Crystal; Symmetry; Case; Method; Remark; Result; experimental value
magnesium metavanadate (MgV2O6); #12; at a pressure of 8 GPa; mBJ; -; calculated band gap 3.01 eV; -
calcium iron telluride (CaFe2Te4); #74; -; AM05; doubtful: it includes the strain energy of another functional's geometry; energy of formation -0.15 eV per atom; -
hafnium niobium carbide (HfNbC2); #166; -; PBE; -; volume 11.9 Å³ per atom; -
ordered Cd0.5Zn0.5S0.2Te0.8; #8; (100) biaxial strain, ε = +2%; PBEsol; -; volume 29.8 Å³ per atom; -
ruthenium cobalt silicide (RuCo2Si6); #71; at a pressure of 10 GPa; r2SCAN; -; density of states within about 0.2 eV of the Fermi level 0.391 states/eV per atom; -
L12 TaIr3; -; (001) biaxial strain, ε = +0.75%; PBEsol; -; lowest optical phonon at the zone centre (negative if imaginary) 123.9 cm⁻¹; -
lithium tantalum oxide (LiTa2O5); #62; -; TPSS; doubtful: a missing or small moment may come from starting with too little spin, or none; calculated band gap 0.00 eV; -
Co2PtNi intermetallic; #47; -; PBEsol; -; volume 11.7 Å³ per atom; -
MnFePtNi9 intermetallic; #156; (0001) biaxial strain, ε = -1.6%; PBEsol; -; volume 10.8 Å³ per atom; -
B3As2Sb; #156; uniaxial strain ∥ [0001]: -2.4%, transverse dimensions constant; PBEsol; -; "energy relative to the unstrained cell 8.657 meV/atom; uniaxial stress, positive in tension -7.744 GPa"; -
PbSiO3; R32; -; PBEsol; -; volume 11.7 Å³ per atom; PbSiO3 (P2/c): volume 14.93 Å³/atom (diffraction)
Ta2MnFe intermetallic; #123; -; PBE; -; volume 14.3 Å³ per atom; -